Simulation summary

YSc₂GaN₄ in Pm
functional: DFT (r2SCAN)
heat of formation: -1.52 eV atom⁻¹

NaTl3Br4 in Cmmm, +3% uniaxial strain along [010]
functional: DFT (r2SCAN)
elastic strain energy: 3.566 meV/atom
uniaxial stress σ (positive in tension): 1.025 GPa

ordered TlGaS₁.₅Te₀.₅ in P3m1
functional: rVV10
bulk modulus K: 29 GPa

beta-Ge3N4 in P63/m, at 10 GPa
functional: r²SCAN+D3(BJ)-ATM
volume per atom: 11.7 Å³ per atom

HgBiSb in P3m1
functional: r²SCAN+rVV10
volume per atom: 30.4 Å³ per atom

Ca2GaSi3 in Pmm2
functional: rev-vdW-DF2
electronic density of states near the Fermi level (within about 0.2 eV): 0.416 states/eV per atom

ordered Al₁.₅Ga₀.₅O₃ in Pc, under uniaxial strain of +2% in the [010] direction, other dimensions fixed
functional: DFT (r2SCAN)
calculated Eg^dir: 5.178 eV
measured: Al1.5Ga0.5O3 (alloy, R-3c): band gap = 7.88 eV (film, XPS energy-loss onset)

ordered Ge₀.₃Si₀.₇ in Imm2, ε_[010] = +1%, uniaxial
functional: Tersoff (force field)
lowest q = 0 optical phonon frequency ν_opt (minus sign if imaginary): 103.8 cm-1

PdIn₂ in I4/mcm
functional: TM
remark: doubtful
electronic density of states near the Fermi level (within about 0.2 eV): 0.374 states/eV per atom

Zr2TaRu6In3 in Cmmm
functional: rev-vdW-DF2
remark: doubtful: it includes the strain energy of another functional's geometry
heat of formation: -0.33 eV atom⁻¹

tetragonal PbTiO₃
functional: DFT (r2SCAN)
unit cell dimension a: 3.868 Å
c: 4.355 Å
volumetric mass density: 7.722 g cm⁻³
⟨dNN⟩: 1.995 Å
minimum distance from O to its nearest neighbors: 1.761 Å
maximum distance from O to its first-shell neighbors: 1.977 Å
measured: a = 3.904, c = 4.151 Å (tetragonal), density = 8.014 g/cm³ (perovskite, from unit-cell volume)

KLiCdSe2 in I-4m2
functional: DFT (r2SCAN)
heat of formation: -1.20 eV atom⁻¹